With TASK, we obtain for AuKH2 [R-3m] (remark: doubtful) a hole effective mass (harmonic mean over directions) of 4.873 m_0.
With PBEsol, we obtain for chalcopyrite zinc germanium arsenide [I-42d] (at a pressure of 2 GPa) an atomic volume of 21.8 Å^3/atom. As measured, ZnGeAs2 (I-42d) at ambient pressure has a volume of 22.40 Å³/atom (diffraction).
With r2SCAN+D3(BJ)-ATM, we obtain for ZnSrSeO5 [C2/c] an atomic volume of 12.1 Å^3/atom.
Calculations on rocksalt scandium monosulfide [Fm-3m] (ε_[001] = -0.75%, uniaxial) with HSE06 (remark: without LO-TO splitting) yield a highest-frequency Γ mode without LO–TO splitting of 344 cm⁻¹.